Computed values

Measurements on AgNbO3 (Pbcm) find a volume of 12.15 Å³/atom (292 K, diffraction). At the HSE06 level, AgNbO<sub>3</sub> (space group Pbcm) shows a cell volume per atom of 12 Å^3/atom.